[MACE-MPA-0 (machine-learned potential)] Sn3Pd3Cu4 [#156] (remark: without LO-TO splitting): highest-frequency Γ mode without LO–TO splitting = 228 cm-1
[PBEsol] Pd4Pt3Fe4Mn [#47] (remark: not the ground state): lattice parameter a = 3.734 Å, length of lattice vector b = 3.860 Å, lattice constant c = 11.43 Å, calculated density = 12.99 g cm⁻³, average nearest-neighbor distance ⟨dNN⟩ = 2.644 Å, minimum first-shell distance around Pd = 2.611 Å
[mTASK] C3H12AlN [#160]: calculated Eg^dir = 9.898 eV
[PBEsol] PbCd4Te5 [#166], at a pressure of 4.5 GPa (remark: doubtful): electronic density of states near the Fermi level (within about 0.2 eV) = 0.276 states/eV per atom
[r2SCAN+D3(BJ)] Sn2NbS3Te2Se [#8]: electronic density of states near the Fermi level (within about 0.2 eV) = 0.331 states/eV per atom
[r2SCAN] Au3Cr [#221], uud state: electronic density of states near the Fermi level (within about 0.4 eV) = 0.348 states/eV per atom, spin polarisation in the vicinity of the Fermi level = 0.96 %, largest on-site spin moment = 3.931 μB, E − E(FM start) = 26.62 meV per Cr atom
[MACE-MPA-0 (machine-learned potential)] YGaN2 [P-3m1] (remark: without LO-TO splitting): highest-frequency Γ mode without LO–TO splitting = 575 cm-1
[rVV10] C3H6N8O6 [#2], at a pressure of 1 GPa (remark: doubtful: two programs disagree under rVV10): hole conductivity effective mass (directional harmonic mean) = 4.834 m_e
[HISS] Ni6Co2FeMn [#11]: magnetization M = 1.59 μB/atom
[PBEsol] In2HoO4Cl [#123], lattice fixed to that of HoBi2O4Cl: electronic density of states near the Fermi level (within about 0.2 eV) = 0.855 states/eV per atom, spin polarisation in the vicinity of the Fermi level = -96.69 %, largest on-site spin moment = 3.895 μB
[r2SCAN] HgSnBi2 [Pm-3m]: V/N = 29.8 Å3/atom
[r2SCAN] Sc3N [#167], biaxially strained by -1.5% in the (10-10) plane, cell otherwise fixed: electronic density of states near the Fermi level (within about 0.2 eV) = 1.133 states/eV per atom, E_strain = 6.346 meV per atom, ⟨σ∥⟩ (tension positive) = -3.622 GPa
[vdW-DF3-opt1] Ti6ZnSn [P4/mmm], -3% uniaxial strain along [001]: calculated band gap = 0.00 eV
[vdW-DF-C09] Au3V [#221], lattice fixed to that of VRh3: calculated band gap = 0.00 eV
[r2SCAN] LaSH [#187], at a pressure of 9 GPa: V/N = 16.8 Å3/atom
[PBEsol] post-aragonite CaCO3 [Pmmn]: V/N = 10.4 Å3/atom; vs observed: CaCO3 (R-3c): volume 12.14 Å³/atom (diffraction)
[MS-B86bl] CBrAs [R3m]: calculated Eg^dir = 3.446 eV
[LAK] Ti3SnSe6Te2 [#156], at a pressure of 4.5 GPa: electronic density of states near the Fermi level (within about 0.4 eV) = 0.378 states/eV per atom
[r2SCAN] Pd3V [#221], (001)-plane biaxial strain: +0.5%: largest on-site spin moment = 1.697 μB
[LDA] Cu2MnSiS3Se [Cm]: magnetization M = 0.62 μB/atom
[r2SCAN+D3(BJ)] SnHf2S5Te [#156], (0001)-plane biaxial strain: +4.5%: V/N = 25.3 Å3/atom
[rVV10] C3HClTe3 [#14], at a pressure of 2 GPa: calculated band gap = 0.70 eV
[LDA] Cu3CoC6N6 [#162]: hole conductivity effective mass (directional harmonic mean) = 2.025 m_e
[rSCAN] Zn2CuBa [#63]: heat of formation = -0.17 eV atom⁻¹
[r2SCAN] CdAsP [C2], at 2 GPa: electronic density of states near the Fermi level (within about 0.2 eV) = 0.295 states/eV per atom
[PBEsol] cubic calcium manganese oxide (remark: not the ground state): V/N = 10.3 Å3/atom
[MACE-MPA-0 (machine-learned potential)] MoHgBa2O6 [#225]: bulk modulus B = 104 GPa
[r2SCAN] Ni5FeV2 [#65] (remark: doubtful: it includes the strain energy of another functional's geometry): heat of formation = -0.17 eV atom⁻¹
[PBEsol] ZnNi2Co [#123]: μ_orb of the most magnetic element = 0.081 μB
[LDA (VWN)] NaGdSe2 [R-3m]: magnetization M = 1.75 μB/atom
[PBEsol] AlAgGeS4 [#82], -1% strain applied along the [001] axis: me* = 0.34 m_e
[r2SCAN] Pd2B [#58], biaxially strained by +2.25% in the (001) plane, cell otherwise fixed: electronic density of states near the Fermi level (within about 0.2 eV) = 0.284 states/eV per atom, E_strain = 15.03 meV per atom, ⟨σ∥⟩ (tension positive) = 7.942 GPa